Calculated properties

Calculations on Pb₂HfTiO₆ (Fm3̄m) with QSGW yield a calculated minimum direct energy gap of 4.138 eV.
With SevenNet-l3i5 (machine-learned potential), we obtain for RbKBa₂Sb₂ (P6̄m2) (remark: without LO-TO splitting) a highest optical phonon frequency at Γ of 95 cm-1.
Calculations on Hg₃Zn₅S₆Se₂ (P3m1) with r2SCANh yield a calculated minimum direct energy gap of 0.757 eV.
Calculations on C₃H₅N₉ (P1̄) (-3% (001) biaxial strain) with r2SCAN+D3(BJ) yield an average electron effective mass of 2.27 m_e.
Calculations on elemental sulfur (I4/mmm) (3 GPa) with optPBE-vdW (remark: without LO-TO splitting) yield a highest optical phonon frequency at Γ of 708 cm-1. Experiment gives S (orthorhombic (rhombic), Fddd) at ambient pressure a highest zone-centre phonon of 473 cm⁻¹ (polycrystal, 300 K, Raman-active Ag internal mode, Raman scattering).
With DFT-PBEsol, we obtain for Co₃Pt₂PdNi₂ (Pmmm) (uniaxially strained by +1.2% along [001]) a calculated bandgap of 0.00 eV.
With DFT-HSE06, we obtain for full-Heusler DyPd₂Pb a magnetization M of 1.26 μB per atom.
Calculations on Ta₂Co₂Al (P4/mbm) (+1.5% (001) biaxial strain) with PET-OMat-S (machine-learned potential) yield a volume of 14.8 A^3/atom.
With CHGNet 0.3.0+D3(BJ) (machine-learned potential), we obtain for MgMoN2 (P63/mmc) (+0.5% uniaxial strain along [11-20]) an energy relative to the unstrained structure of 0.152 meV/atom and an axial stress under uniaxial loading (tensile positive) of 1.009 GPa.
Calculations on VSn₂PtS₈ (P3̄m1) (magnetic moments reversed on every other (0001) plane) with rev-vdW-DF2 yield a largest local magnetic moment (spin contribution) of 1.181 Bohr magnetons and a ΔE with respect to the FM-initialized state of -1.37 meV per V atom.
With SCAN+rVV10, we obtain for Sr₂Sc₂O₅ (P4/mmm) (uniaxially strained by -2% along [100]) a volume of 14.4 A^3/atom.
Calculations on BaYSe₂H (P4/mmm) (keeping the BaYSe₂F lattice) with DFT-PBEsol yield a bulk modulus B_0 of 47 GPa.
With PBEsol+U, we obtain for HgBe₇S₆Se₂ (P3m1) a volume of 16.0 A^3/atom.
With SevenNet-0 (machine-learned potential), we obtain for CrSn2 (I4/mcm) a volume of 19.8 A^3/atom. When CrSn2 (Fddd) is measured, the volume is 19.68 Å³/atom (diffraction).
With DFT-r2SCAN, we obtain for La₂Pt₄InSn₃ (P4̄m2) a volume of 22.8 A^3/atom.
Calculations on ZrV₃ (P4/nmm) with SevenNet-l3i5 (machine-learned potential) (remark: without LO-TO splitting) yield a highest optical phonon frequency at Γ of 243 cm-1.
With PBEsol+SOC, we obtain for K₂RuF₆ (P3̄m1) an electronic DOS in a window of about ±0.2 eV centered on the Fermi energy of 0.761 states/eV per atom, a largest local magnetic moment (spin contribution) of 1.491 Bohr magnetons and a magnitude of the largest atomic orbital magnetic moment of 0.238 Bohr magnetons.
Calculations on NbWAu₈ (P4/m) with DFT-r2SCAN yield a volume of 17.2 A^3/atom.
With DFT-PBEsol, we obtain for Fe2Co5Ni (I4/mmm) (-3% uniaxial strain along [001], other dimensions held) a mean nearest-neighbor separation of 2.426 Å, a shortest bond length from Fe to its first coordination sphere of 2.426 Å and a longest center-to-vertex distance in the Fe coordination polyhedron of 2.464 Å.
Calculations on TlAgPtF₆ (P312) with HSE06+BSE yield a spectral position of the lowest-energy bright exciton of 2.163 eV.
Calculations on PbCdSn₂Se₄ (P2) with DFT (LDA) (remark: doubtful: it includes the strain energy of another functional's geometry) yield an energy difference ΔE with respect to the I4/mmm ordered configuration of 2.749 meV/atom.
Calculations on Cd₃HgS₄ (Amm2) (-0.75% (010) biaxial strain) with HSE06+BSE yield a median energy of optical transitions of 4.632 eV.
Calculations on Zr₂GeBiTe₂ (P4̄m2) with HSE06+D3(BJ) (remark: doubtful: it includes the strain energy of another functional's geometry) yield an E_form of -0.83 eV atom⁻¹.
Calculations on Ir₈Ag (I4/mmm) with optPBE-vdW yield a calculated bandgap of 0.00 eV.
Calculations on LiCd₂InSe₄ (I4̄2m) (+1.5% (001) biaxial strain) with PET-OMat-S (machine-learned potential) yield a volume of 28.8 A^3/atom.
Calculations on Ta₄Mo₃Ir (Pmmm) (+2.4% (001) biaxial strain) with r2SCAN+SOC yield an electronic DOS in a window of about ±0.2 eV centered on the Fermi energy of 0.543 states/eV per atom, an energy relative to the unstrained structure of 20.84 meV/atom and a mean biaxial stress (tension positive) of 8.098 GPa.
Calculations on Mg2GdCu (I4/mmm) with LDA (VWN) yield a magnetization M of 0.00 μB per atom.
With r2SCAN+D4, we obtain for Ga₄TeSe₃ (P6₃mc) (uniaxially strained by +1% along [11̄00]) a calculated minimum direct energy gap of 0.783 eV.
Calculations on Ti₂NbVSi₄ (Pmmm) (-4.5% (010) biaxial strain) with DFT-r2SCAN yield a lattice parameter a of 3.359 Å, a b-axis length of 4.559 Å, a c of 7.129 Å, a mass density of 5.354 g/cm3, a mean nearest-neighbor separation of 2.428 Å and a shortest bond length from Si to its first coordination sphere of 2.405 Å.
Calculations on W₂S₃Se (Cm) with GW (G₀W₀@PBEsol) yield a calculated bandgap of 1.37 eV.
With DFT-PBEsol, we obtain for NiAl₂Se₄ (C2/m) (remark: not the ground state; doubtful) an E_form of -0.58 eV atom⁻¹.
Calculations on lithium metaantimonate (R3̄c) with mBEEF yield an average electron effective mass of 0.53 m_e.